Computed values

r²SCAN+rVV10 gives a (110)-oriented Cs2F6Si surface (Fm-3m) (12.5 Å slab) an IP of 8.23 eV.

GGA-PBE predicts that the point defect Vac_Pd^× in face-centered cubic Pd (27 atoms per supercell) (remark: doubtful) has a N(E) within ~0.4 eV of E_F of 1.630 states/eV per atom.

GGA-PBE predicts that CHfN3Zr3 (R3m) has a N(E) within ~0.4 eV of E_F of 0.299 states/eV per atom.

r²SCAN predicts that the point defect F_i^× in F6K2Pt (P-3) (27-atom supercell, elemental reference states) (remark: doubtful: it includes the strain energy of another functional's geometry) has an E_f of 0.86 eV.

LDA predicts that the point defect B_C (next to 5 Ti and 1 Zr) in CNTiZr (P4mm) (on 1 of 8 sublattice sites) has a N(E) within ~0.4 eV of E_F of 0.248 states/eV per atom.

rVV10 gives the point defect Vac_W^× (site 1 of 2) in MoSe2Te2W (P3m1) (36-atom supercell, elemental reference states) an E_f of 2.65 eV.

LDA predicts that the (110) surface of Fe2CoNi (Pmmm) (3.9 Å film) has a N(E) within ~0.2 eV of E_F of 1.055 states/eV per atom, a spin polarization ratio near the Fermi energy of -49.81 % and a maximum atom-resolved spin moment of 2.589 μ_B.

PET-OMat-S (machine-learned potential) predicts that Cu substituting for Ag (site 4 of 4) in Ag6AlSn (Pmm2) (1 in 24) has a substitution energy of 0.18 eV.

PBE+D3(BJ) predicts that a two-dimensional crystal of PdS3Se3Ta2 (Cm) (2-layer) has a mean NN distance of 2.455 Å, a thickness between the outermost atoms of 9.758 Å and a mean interlayer spacing ⟨d⟩ of 5.936 Å.

HSE06@PBE gives a sheet of Ga6TeSe3S2 (Cm) (1 layer) a computed minimum direct energy gap of 2.809 eV.

r²SCAN+rVV10 predicts that the point defect Sr_Ba in Ba2O6RuZr (P4/mmm) (on 1 of 8 sublattice sites) has a N(E) within ~0.4 eV of E_F of 0.200 states/eV per atom, a spin polarization ratio near the Fermi energy of -75.82 %, a cell spin magnetic moment of 8.41 μ_B and a maximum atom-resolved spin moment of 1.171 μ_B.

GGA-PBE gives a two-dimensional crystal of SSeW (P-3m1) (2-layer) a computed band gap of 1.08 eV. As measured, SSeW (P3m1) has an optical gap of 1.84 eV (film, 1 layer, photoluminescence band centre).

GGA-PBEsol predicts that a (11-20)-oriented AuPd surface (P-6m2) (8.4 Å slab) has a mean NN distance of 2.689 Å, a slab thickness between the outermost nuclei of 6.931 Å and a min. internuclear distance of 2.629 Å.

LDA predicts that SnGe2ZnO4 (Pmm2) has a computed band gap of 1.25 eV.

LDA gives PtCoO2 (R-3m) a cell volume per atom of 9.9 Å^3/atom.

GGA-PBEsol predicts that LiPSe3TeZn (P1) has an electron effective mass of 0.83 m_0.

vdW-DF2 predicts that S2Ta (R-3m) has a N(E) within ~0.2 eV of E_F of 0.655 states/eV per atom and a ⟨v_F⟩ of 4.254 10⁵ m/s.

GGA-PBE gives AlGaP2 (P-4m2) a bulk modulus B_0 of 80 GPa.

SevenNet-0 (machine-learned potential) predicts that the point defect Au_Mg in Cu2Mg (R-3m) ((111)-oriented, in-plane biaxial strain of -1.5%, 1 of 8 sites doped) has a substitution energy of -0.20 eV.

SCAN predicts that Cr3Ga (Pm-3n) has a N(E) within ~0.4 eV of E_F of 0.616 states/eV per atom.

GGA-PBEsol predicts that the point defect Br_i^× in Br2CaH12O6 (P321) (42-atom supercell, elemental reference states) has an E_f of 1.17 eV.

HSE06@PBE predicts that stishovite (O2Si) (P4_2/mnm) has a computed minimum direct energy gap of 7.537 eV. Measurements on it find an optical gap of 8.75 eV (single crystal, 290 K, optical absorption threshold).

GGA-PBEsol predicts that Al substituting for Si (site 2 of 3) in Ge3Si3C2 (P3m1) (1 in 12) has a unit-cell parameter a of 3.413 Å, a c of 12.21 Å, a mean dopant–neighbour distance over the 3 closest atoms of 2.097 Å and a lattice volume change on a per-atom basis of 1.236 %.

GGA-PBE gives HfLi3Na5O6 (R3) an electron effective mass of 0.47 m_0.

MACE-MPA-0 (machine-learned potential) gives a neutral Ga vacancy in GaAlPAs (Pmm2) (32-atom cell, from the pure elements) an E_f of 3.05 eV.

GGA-PBEsol predicts that a (001) slab of NTh (approximately 13 Å thick, with Y on the outermost Th sites) (remark: doubtful) has a workfunction of 1.96 eV.

r²SCAN predicts that Cd3S2Se (I-4m2) has a computed band gap of 1.31 eV.

LDA gives the (110) surface of Ni3Sn2Sb2 (C2/m) (11.3 Å film) a mean NN distance of 2.490 Å, a slab thickness between the outermost nuclei of 10.54 Å and a min. internuclear distance of 2.456 Å.

MACE-MPA-0 (machine-learned potential) gives I substituting for Se in Hg2SSe (P3m1) (1 in 9) a substitution energy of -0.09 eV.

r²SCAN gives the point defect Vac_O^× (site 3 of 4) in NbO8TaY2 (P2) (24-atom supercell, elemental reference states) (remark: doubtful: it includes the strain energy of another functional's geometry) an E_f of 6.89 eV.

GGA-PBEsol predicts that AlIn3P4 (P-42m) (at a (001) biaxial strain of -2.4%) has a computed maximum bandgap in the neighbourhood of the Fermi energy of 1.243 eV and a computed energy of the lowest unoccupied state relative to the highest occupied state of 1.243 eV. As measured, AlIn3P4 (alloy, P63mc) has a band gap of 2.05 eV (nanostructure, 300 K, cathodoluminescence).

GGA-PBEsol predicts that Sb substituting for Se (3-fold site) in a sheet of Bi2Se3 (4.76% Sb) has a thickness between the outermost atoms of 7.374 Å, a mean dopant–neighbour distance over the 3 closest atoms of 3.001 Å and a change in the in-plane area per atom of 0.130 %.